{"compound": "PbFBr", "space_group": "P4/nmm", "method": "HSE06@PBE", "computed band gap [eV]": 3.4}
{"compound": "AlLaSi", "space_group": "I41md, No. 109", "system": "+2% biaxial strain in the (001) plane, other dimensions held", "method": "PET-OMat-S (machine-learned potential)", "lowest optical phonon at the zone centre (negative if imaginary) [cm⁻¹]": 96.08}
{"compound": "In2Ga3AlN6", "space_group": "Cm", "system": "+1.5% biaxial strain in the (100) plane", "method": "MACE-MPA-0 (machine-learned potential)", "energy relative to the unstrained cell [meV/atom]": 5.570, "mean in-plane stress, positive in tension [GPa]": 4.436}
{"compound": "ordered Mg0.25Cd0.5Zn0.25Te", "space_group": "Cm, No. 8", "method": "optB88-vdW", "remark": "doubtful: it includes the strain energy of another functional's geometry", "formation energy [eV per atom]": -0.5}
{"compound": "tetragonal H2Ti", "method": "r2SCAN", "density of states within about 0.2 eV of the Fermi level [states/eV per atom]": 0.328, "mean Fermi velocity [10⁵ m/s]": 2.812}
{"compound": "LiRhIn2", "space_group": "Fm-3m", "method": "PET-MAD-S 1.6 (machine-learned potential)", "longitudinal speed of sound in a polycrystal [km/s]": 4.200, "transverse speed of sound in a polycrystal [km/s]": 2.163, "elastic Debye temperature [K]": 281.3}
{"compound": "In2NP", "space_group": "Pmn21", "method": "r2SCAN", "formation energy [eV per atom]": -0.1}
{"compound": "Hg3S2Se", "space_group": "P3m1, No. 156", "method": "r2SCAN", "volume [Å³ per atom]": 27}
{"compound": "AgGa2Hf", "space_group": "P4/mmm, No. 123", "system": "+3% biaxial strain in the (001) plane", "method": "SevenNet-0 (machine-learned potential)", "energy relative to the unstrained cell [meV/atom]": 8.314, "mean in-plane stress, positive in tension [GPa]": 2.328}
{"compound": "CLi6Se", "space_group": "P-6m2, No. 187", "system": "at 3 GPa", "method": "r2SCAN", "lattice constant a [Å]": 3.979, "lattice constant c [Å]": 7.143, "density [g/cm³]": 2.248, "mean distance to the nearest neighbour [Å]": 2.142, "shortest distance from C to its first shell of neighbours [Å]": 2.039, "longest distance from C to its first shell of neighbours [Å]": 2.039}
{"compound": "CSi", "space_group": "P-6m2, No. 187", "system": "+2.4% biaxial strain in the (0001) plane", "method": "r²SCAN+rVV10", "volume [Å³ per atom]": 15, "experiment": "unstrained CSi (27-layer polytype, R3m): volume = 10.34 Å³/atom (diffraction)"}
{"compound": "ordered In0.5Al0.5N", "space_group": "P3m1, No. 156", "method": "GW (G0W0@PBE)", "computed smallest direct gap [eV]": 1.518, "experiment": "In0.5Al0.5N (alloy, wurtzite, P63mc): optical gap = 2.56 eV (film, sputtered on sapphire, degenerate n-type 10^20-10^21 cm-3, Burstein-Moss shifted)"}
{"compound": "BaO6SnZr2", "space_group": "Pmm2, No. 25", "system": "-1% biaxial strain in the (001) plane", "method": "PET-MAD-S 1.6 (machine-learned potential)", "energy relative to the unstrained cell [meV/atom]": 2.265, "mean in-plane stress, positive in tension [GPa]": -2.369}
{"compound": "AlO6Sc3", "space_group": "Cm, No. 8", "system": "on the lattice of Ga3AlO6", "method": "PBEsol", "remark": "doubtful", "hole mass (harmonic mean over directions) [m_e]": 2.307}
{"compound": "HfMoSe5", "space_group": "I4mm", "method": "WC", "density of states within about 0.2 eV of the Fermi level [states/eV per atom]": 0.618}
{"compound": "C7Ge", "space_group": "P-43m, No. 215", "method": "PBE", "mean electron effective mass [electron masses]": 0.43}
{"compound": "CdZnF4", "space_group": "Cmmm", "system": "at 6 GPa", "method": "PBEsol", "longest distance from F to its first shell of neighbours [Å]": 2.190, "change in volume [%]": -5.221}
{"compound": "Cd7S6Se", "space_group": "R3m", "system": "-0.5% biaxial strain in the (0001) plane", "method": "PET-OMAD-S (machine-learned potential)", "volume [Å³ per atom]": 25}
{"compound": "monoclinic HfO2", "space_group": "P21/c", "method": "PBEsol", "formation energy [eV per atom]": -3.7, "experiment": "formation enthalpy = -1144.7 kJ/mol (monoclinic, 298 K)"}
{"compound": "As3Cd2Rb5", "space_group": "I4/mmm, No. 139", "method": "r2SCAN", "density [g/cm³]": 4.395, "mean distance to the nearest neighbour [Å]": 3.278, "lattice constant a [Å]": 5.157, "lattice constant c [Å]": 24.92, "mean distance from the Rb site to its first shell of neighbours [Å]": 3.622}
{"compound": "LaSi8Sr3", "space_group": "R32, No. 155", "method": "r2SCAN", "volume [Å³ per atom]": 23}
{"compound": "N2WZr", "space_group": "P-3m1, No. 164", "method": "PET-OMat-S (machine-learned potential)", "lowest optical phonon at the zone centre (negative if imaginary) [cm⁻¹]": 131.6}
{"compound": "MoN2Ti", "space_group": "P-6m2, No. 187", "method": "r2SCAN", "density of states within about 0.2 eV of the Fermi level [states/eV per atom]": 0.481}
{"compound": "TiGe2TaO6", "space_group": "Fm-3m", "system": "at 4 GPa", "method": "PBEsol", "density of states within about 0.2 eV of the Fermi level [states/eV per atom]": 0.420}
{"compound": "ScTlSe2", "space_group": "R-3m", "system": "-1.2% uniaxial strain along [0001]", "method": "revPBE", "computed smallest direct gap [eV]": 0.880}
{"compound": "NbMnFe4", "space_group": "P-6m2", "method": "PBE", "lattice constant a [Å]": 4.755, "lattice constant c [Å]": 7.786, "density [g/cm³]": 8.086, "mean distance to the nearest neighbour [Å]": 2.490, "shortest distance from Mn to its first shell of neighbours [Å]": 2.784, "longest distance from Mn to its first shell of neighbours [Å]": 2.901}
{"compound": "AsIn8N7", "space_group": "Cm, No. 8", "method": "AM05", "density of states within about 0.4 eV of the Fermi level [states/eV per atom]": 0.057}
{"compound": "ordered Mg0.5Zn0.5GeO3", "space_group": "R3, No. 146", "system": "-0.8% uniaxial strain along [0001]", "method": "rigid-ion Morse (force field)", "energy relative to the unstrained cell [meV/atom]": 0.529, "uniaxial stress, positive in tension [GPa]": -2.200}
{"compound": "beta-Ge3N4", "system": "-1.5% biaxial strain in the (0001) plane", "method": "PBE+D3(BJ)", "remark": "doubtful: it includes the strain energy of another functional's geometry", "energy relative to the unstrained cell [meV/atom]": 10.01}
{"compound": "Ge2O8PbSi", "space_group": "P3, No. 143", "method": "HSE06@PBE", "computed band gap [eV]": 3.4}
{"compound": "C5Ta3WZr", "space_group": "Cm, No. 8", "system": "+1.5% biaxial strain in the (010) plane", "method": "MACE-MPA-0 (machine-learned potential)", "energy relative to the unstrained cell [meV/atom]": 10.41, "mean in-plane stress, positive in tension [GPa]": 9.598}
{"compound": "Co2Fe3Ni7", "space_group": "Pmmm, No. 47", "system": "-3% biaxial strain in the (001) plane, other dimensions held", "method": "EAM (force field)", "energy relative to the unstrained cell [meV/atom]": 23.16, "mean in-plane stress, positive in tension [GPa]": -11.94}